First-principles data

When the (11-20) surface of Ta2Nb2CN3 (P3m1, trigonal) (4.5-Å-thick slab) is calculated with DFT-r2SCAN, the workfunction is 4.11 eV. We ran WC on Ti5NiPd2Si8 (Pm) (remark: doubtful: it includes the strain energy of another functional's geometry) and found that its heat of formation is -0.60 eV atom⁻¹. When the (010) surface of TiGeO4 (Cmmm, orthorhombic) (12.9-Å-thick slab) is calculated with revPBE (remark: doubtful: it includes the strain energy of another functional's geometry), the surface energy γ is 0.53 J m-2. When the (001) surface of Fe (Fm-3m, cubic) (7.3-Å-thick slab) is calculated with WC (remark: doubtful: it includes the strain energy of another functional's geometry), the surface energy γ is 3.20 J m-2. In experiments on Fe (phase not stated), the mean surface energy is 2.1 J/m² (generally measured just below melting point). We ran HSE06@PBE on a neutral V_O center (next to 1 Al, 2 Ga and 3 Li) in Li3GaAl2O6 (C2/m, monoclinic) (supercell size: 36 atoms) and found that its calculated max. energy gap near EF is 4.386 eV and its calculated energy gap between occupied and unoccupied states is 4.386 eV. When WMoO6 (Amm2) is calculated with DFT-HSE06, the calculated minimum vertical band gap is 1.918 eV. When a Sb_Nb center in 3R-NbS2 (R3m, rhombohedral) (dopant: Sb, 8.33%) is calculated with r2SCAN+D3(BJ), the mean density of states in a window of roughly ±0.4 eV centred on EF is 0.476 states/eV per atom. We ran DFT-PBE on a Si_Be center (6-fold site) in C15b Be5Au (dopant: Si, 5%) and found that its cell length a is 6.189 Å, its ⟨d⟩ from the doped site to its 6 NNs is 2.234 Å and its relative change in mean atomic volume is 3.783 %. When the (11-20) surface of AlH3 (R-3c) (9.0 Å film) is calculated with HSE06@PBE, the electron affinity χ is 4.28 eV. We ran rev-vdW-DF2 on a two-dimensional crystal of InGaSSe (R3m, rhombohedral) (2 layers thick) (remark: doubtful) and found that its electron affinity χ is 4.85 eV. When a two-dimensional crystal of Cu3SnO4 is calculated with PET-OMat-S (machine-learned potential) (remark: doubtful: the cell and its end members may not have kept one structure), the E_mix (reference: SnO and CuO sheets of the same type) is 18.79 meV/atom. When the (101) surface of NaInTe2 (I4/mcm, tetragonal) (10.8-Å-thick slab) is calculated with DFT-PBEsol, the calculated minimum vertical band gap is 1.105 eV. When the (001) surface of Cu2MnSn (Cmcm, orthorhombic) (4.3-Å-thick slab) is calculated with DFT-r2SCAN, the magnetization M is 1.08 μ_B/atom. We ran DFT-PBEsol on ThRhGa (P-62m, hexagonal) and found that its mean density of states in a window of roughly ±0.2 eV centred on EF is 0.626 states/eV per atom. When the (100) surface of LuNaSSe (I4_1md, tetragonal) (11.2-Å-thick slab) is calculated with HSE06@PBE, the calculated bandgap is 3.29 eV. We ran PET-MAD-S 1.6 (machine-learned potential) on the (100) surface of VCoSi (Pnma, orthorhombic) (6.0-Å-thick slab) and found that its surface energy γ is 3.40 J m-2. We ran HSE06+D3(BJ) on the (11-20) surface of Al4P3As (R3m, rhombohedral) (5.9-Å-thick slab) and found that its electron affinity χ is 4.93 eV. We ran BLYP on an In_Si center (next to 2 Ge and 2 Si) in SiGe (I-4m2, tetragonal) (substituted fraction x = 1/15) and found that its calculated max. energy gap near EF is 0.609 eV and its calculated energy gap between occupied and unoccupied states is 0.000 eV. When Si0.5Ge0.5 (alloy, amorphous) is measured, the optical gap is 1.43 eV (film, hydrogenated a-Si,Ge:H, about 50 at.% Ge, magnetron sputtered, Tauc plot). We ran PW91 on the (110) surface of Li2MgTl (Fm-3m, cubic) (7.1-Å-thick slab) and found that its calculated bandgap is 0.00 eV. When the (001) surface of NaCl-type BaO (13.7-Å-thick slab) is calculated with rigid-ion Morse (force field), the surface energy γ is 0.58 J m-2. We ran DFT (LDA) on CuPt-ordered Ga2PAs and found that its calculated bandgap is 0.99 eV. In the lab, Ga2PAs (alloy, F-43m) shows a band gap of 2.0 eV (300 K). We ran DFT-r2SCAN on an Y_Ca center in CaSi2 (C2/m, monoclinic) (substituted fraction x = 1/12) and found that its cell length a is 6.638 Å, its b is 3.833 Å, its c is 5.703 Å, its ⟨d⟩ from the doped site to its 8 NNs is 3.058 Å and its relative change in mean atomic volume is -0.657 %. When a neutral V_O center (6-fold site) in NaLiAl2O4 (C2/m, monoclinic) (32-atom supercell, referenced to the pure elements) is calculated with SevenNet-l3i5 (machine-learned potential), the ΔEf is 7.35 eV. We ran RPBE on the (100) surface of Mn2FeSn (Ama2, orthorhombic) (6.3-Å-thick slab) (remark: doubtful: it includes the strain energy of another functional's geometry) and found that its surface energy γ is 1.13 J m-2.